cubic diamond (carbon) | DFT (PBEsol) | lattice constant a: 3.555 Å | density: 3.552 g/cm³ | mean distance to the nearest neighbour: 1.539 Å [measured: a = 3.57 Å (diamond), density = 3.52 g/cm³ (diamond, natural)]
Ir4LaSc (F-43m) | DFT (PBEsol) | lattice constant a: 7.503 Å | density: 14.98 g/cm³ | mean distance to the nearest neighbour: 2.799 Å
Ge2NiPd (P21/m), (010) in-plane biaxial strain of +3% | DFT (PBE) | lattice constant a: 5.779 Å | lattice constant b: 3.388 Å | lattice constant c: 6.286 Å | density: 8.374 g/cm³ | mean distance to the nearest neighbour: 2.436 Å | shortest distance from Pd to its first shell of neighbours: 2.544 Å
Al3B5C (Amm2), +1.5% biaxial strain in the (001) plane | DFT (PBE) | lattice constant a: 3.556 Å | lattice constant b: 2.974 Å | lattice constant c: 15.20 Å | density: 3.036 g/cm³ | mean distance to the nearest neighbour: 1.925 Å | shortest distance from Al to its first shell of neighbours: 2.354 Å
TiIrO4 (P21/c) | DFT (PBEsol) | lattice constant a: 5.525 Å | lattice constant b: 4.613 Å | lattice constant c: 5.457 Å | density: 7.999 g/cm³ | mean distance to the nearest neighbour: 1.943 Å | β of the conventional cell: 114.8 °
Al3AsIn3P3Sb2 (Pmm2) | r2SCAN meta-GGA | lattice constant a: 4.171 Å | lattice constant b: 12.81 Å | lattice constant c: 5.857 Å | density: 4.441 g/cm³ | mean distance to the nearest neighbour: 2.506 Å
F7NaNi2Sr (Imma) | PBE+U | lattice constant a: 7.379 Å | lattice constant b: 7.617 Å | lattice constant c: 10.53 Å
ordered Ta0.5Nb0.5N (P-62m) | DFT (PBE) | lattice constant a: 5.119 Å | lattice constant c: 5.783 Å | density: 11.46 g/cm³ | mean distance to the nearest neighbour: 2.236 Å
ordered Cd0.5Hg0.5Se (P3m1), under uniaxial strain of +1.5% in the [1-100] direction | DFT (PBE) | lattice constant a: 4.454 Å | lattice constant c: 7.179 Å | density: 6.412 g/cm³ | mean distance to the nearest neighbour: 2.700 Å | shortest distance from Se to its first shell of neighbours: 2.693 Å | longest distance from Se to its first shell of neighbours: 2.720 Å
Ni3Cu3Sn2 (Pm), -0.75% uniaxial strain along [001] | DFT (PBEsol) | lattice constant a: 5.272 Å | lattice constant b: 4.256 Å | lattice constant c: 5.282 Å | density: 9.639 g/cm³ | mean distance to the nearest neighbour: 2.536 Å | shortest distance from Ni to its first shell of neighbours: 2.524 Å
CoI4Ni (C2/m), (100) in-plane biaxial strain of +2% | rev-vdW-DF2 | lattice constant a: 12.88 Å | lattice constant b: 3.954 Å | lattice constant c: 6.829 Å | density: 6.076 g/cm³ | mean distance to the nearest neighbour: 2.680 Å | shortest distance from Co to its first shell of neighbours: 2.653 Å
monoclinic sodium nickel oxide, (001) in-plane biaxial strain of -2.4% | r2SCAN meta-GGA | lattice constant a: 5.197 Å | lattice constant b: 2.761 Å | lattice constant c: 5.588 Å | density: 5.006 g/cm³ | mean distance to the nearest neighbour: 1.986 Å | shortest distance from O to its first shell of neighbours: 1.885 Å [measured: NaNiO2 (C2/m): a = 5.319, b = 2.845, c = 5.583 Å (Rietveld refinement of powder X-ray and neutron diffraction, on the paper's own axes); unstrained NaNiO2 (monoclinic low-temperature form, C2/m): density = 4.72 g/cm³]
PtS6Se2Sn3 (Cm), pressure: 3 GPa | r2SCAN+D3(BJ) | lattice constant a: 22.83 Å | lattice constant b: 3.642 Å | lattice constant c: 6.295 Å | density: 5.939 g/cm³ | mean distance to the nearest neighbour: 2.503 Å | shortest distance from Sn to its first shell of neighbours: 2.533 Å
AsClLaRb (R3m), (0001) in-plane biaxial strain of +0.5% | DFT (PBEsol) | lattice constant a: 4.454 Å | lattice constant c: 23.02 Å | density: 4.216 g/cm³ | mean distance to the nearest neighbour: 3.089 Å | shortest distance from As to its first shell of neighbours: 2.895 Å | longest distance from As to its first shell of neighbours: 2.895 Å
ordered Mg0.4Zn0.6O (Imm2), (001) in-plane biaxial strain of +1% | r2SCAN meta-GGA | lattice constant a: 3.261 Å | lattice constant b: 16.25 Å | lattice constant c: 4.487 Å | density: 4.537 g/cm³ | mean distance to the nearest neighbour: 1.970 Å | shortest distance from Mg to its first shell of neighbours: 1.965 Å
AsBrSn2 (Pmn21), (010) in-plane biaxial strain of +2% | rev-vdW-DF2 | lattice constant a: 4.265 Å | lattice constant b: 11.37 Å | density: 5.407 g/cm³ | mean distance to the nearest neighbour: 2.788 Å | shortest distance from Br to its first shell of neighbours: 2.925 Å | longest distance from Br to its first shell of neighbours: 2.925 Å
Ag4Cl3F (P4/mmm), (110) in-plane biaxial strain of -0.5% | DFT (PBEsol) | lattice constant a: 3.802 Å | lattice constant c: 10.39 Å | density: 6.159 g/cm³ | mean distance to the nearest neighbour: 2.483 Å | shortest distance from F to its first shell of neighbours: 2.365 Å | longest distance from F to its first shell of neighbours: 2.365 Å
AlAsCa2O6 (Fm-3m), pressure: 6 GPa | r2SCAN meta-GGA | lattice constant a: 7.323 Å | density: 4.703 g/cm³ | mean distance to the nearest neighbour: 1.965 Å | mean distance from the As site to its 6 nearest neighbours: 1.802 Å
W2MoO9 (P-3m1), -1.6% uniaxial strain along [0001] | DFT (PBEsol) | lattice constant a: 5.410 Å | lattice constant c: 6.479 Å | density: 6.144 g/cm³ | mean distance to the nearest neighbour: 1.896 Å | shortest distance from W to its first shell of neighbours: 1.902 Å | longest distance from W to its first shell of neighbours: 1.902 Å
HfTaNb2C4 (Cmmm), at 4.5 GPa | r2SCAN meta-GGA | lattice constant a: 6.352 Å | lattice constant b: 8.987 Å | lattice constant c: 3.172 Å | density: 10.88 g/cm³ | mean distance to the nearest neighbour: 2.233 Å | shortest distance from Nb to its first shell of neighbours: 2.244 Å
Bi3In4P (Amm2), under uniaxial strain of +1% in the [010] direction | DFT-LDA (remark: doubtful) | lattice constant a: 4.341 Å | lattice constant b: 10.98 Å | longest distance from P to its first shell of neighbours: 2.943 Å
InAl3Sb4 (Amm2) | DFT (PBE) | lattice constant a: 4.476 Å | lattice constant b: 8.958 Å | lattice constant c: 12.64 Å | density: 4.475 g/cm³ | mean distance to the nearest neighbour: 2.715 Å | shortest distance from Sb to its first shell of neighbours: 2.681 Å
N2OTiZr (Cm), pressure: 10 GPa | DFT (PBEsol) | lattice constant a: 12.95 Å | lattice constant b: 3.134 Å | lattice constant c: 7.876 Å | density: 5.838 g/cm³ | mean distance to the nearest neighbour: 2.008 Å | shortest distance from N to its first shell of neighbours: 1.902 Å
As2CoEuMn (I-4m2), under uniaxial strain of +1.2% in the [110] direction | DFT (PBEsol) | lattice constant a: 3.952 Å | lattice constant c: 10.44 Å | density: 8.465 g/cm³ | mean distance to the nearest neighbour: 2.465 Å | shortest distance from Eu to its first shell of neighbours: 3.126 Å | longest distance from Eu to its first shell of neighbours: 3.274 Å
gallium oxide (Ga2O3) (R-3), under uniaxial strain of +2.4% in the [0001] direction | DFT (PBEsol) | lattice constant a: 5.016 Å | lattice constant c: 14.24 Å | density: 6.020 g/cm³ | mean distance to the nearest neighbour: 1.926 Å | shortest distance from O to its first shell of neighbours: 1.906 Å | longest distance from O to its first shell of neighbours: 2.142 Å [measured: unstrained Ga2O3 (α (corundum type), R-3c): density = 6.4762 g/cm³ (297 K, X-ray density)]
RbCuAlN2 (P-4m2) | DFT (PBE) | lattice constant a: 3.684 Å | lattice constant c: 6.345 Å | density: 3.935 g/cm³ | mean distance to the nearest neighbour: 2.199 Å | shortest distance from Cu to its first shell of neighbours: 1.987 Å | longest distance from Cu to its first shell of neighbours: 1.987 Å
O4Pb3Sn (P4mm) | rev-vdW-DF2 | lattice constant a: 3.977 Å | lattice constant c: 10.06 Å | density: 8.397 g/cm³ | mean distance to the nearest neighbour: 2.302 Å
rhombohedral perovskite lanthanum gallate | DFT (PBEsol) | lattice constant a: 5.526 Å | lattice constant c: 13.27 Å | density: 7.283 g/cm³ | mean distance to the nearest neighbour: 2.060 Å | shortest distance from La to its first shell of neighbours: 2.397 Å | longest distance from La to its first shell of neighbours: 2.397 Å [measured: a = 5.579, c = 13.54 Å (high-temperature, LaAlO3 type, high-temperature phase, hexagonal axes); LaGaO3 (perovskite, Pnma): density = 7.208 g/cm³ (from unit-cell volume)]
nickel orthotellurate (Ni3TeO6) (R3), (0001) in-plane biaxial strain of -3% | r2SCAN meta-GGA | lattice constant a: 4.944 Å | lattice constant c: 14.16 Å | density: 6.644 g/cm³ | mean distance to the nearest neighbour: 1.950 Å | shortest distance from Te to its first shell of neighbours: 1.912 Å | longest distance from Te to its first shell of neighbours: 1.962 Å [measured: unstrained Ni3TeO6 (R3): a = 5.106, c = 13.762 Å (295 K, X-ray powder diffraction)]
WMoS3Se (P3m1), +1.5% uniaxial strain along [1-100] | PBE+D3(BJ) | lattice constant a: 3.216 Å | lattice constant c: 24.49 Å | density: 6.952 g/cm³ | mean distance to the nearest neighbour: 2.426 Å | shortest distance from W to its first shell of neighbours: 2.406 Å | longest distance from W to its first shell of neighbours: 2.537 Å
Ni3Pd (Cmmm), (100) in-plane biaxial strain of -2.4% | DFT (PBEsol) | lattice constant a: 5.185 Å | lattice constant b: 6.928 Å | lattice constant c: 2.511 Å | density: 10.40 g/cm³ | mean distance to the nearest neighbour: 2.501 Å | shortest distance from Pd to its first shell of neighbours: 2.501 Å
Mn3Co3AsSbP (P-6), at 5 GPa | DFT (PBE) | lattice constant a: 6.107 Å | lattice constant c: 3.563 Å | density: 8.214 g/cm³ | mean distance to the nearest neighbour: 2.321 Å | shortest distance from Mn to its first shell of neighbours: 2.430 Å | longest distance from Mn to its first shell of neighbours: 3.058 Å